Q: What does r²SCAN give for LaRhAs (lanthanum rhodium arsenide) (space group I41md, no. 109)?
A: The V/N is 22.0 A^3/atom.
As measured, it has a volume of 21.84 Å³/atom (diffraction).

Q: What does r²SCAN give for fcc praseodymium?
A: The V/N is 36.6 A^3/atom.
As measured, it has a volume of 34.37 Å³/atom (diffraction).

Task: estimate the r²SCAN result for double perovskite La2NiOsO6.
Answer: V/N 12.4 A^3/atom

Task: estimate the r²SCAN result for intermetallic NpRhIn5 (space group P4/mmm, no. 123).
Answer: V/N 23.2 A^3/atom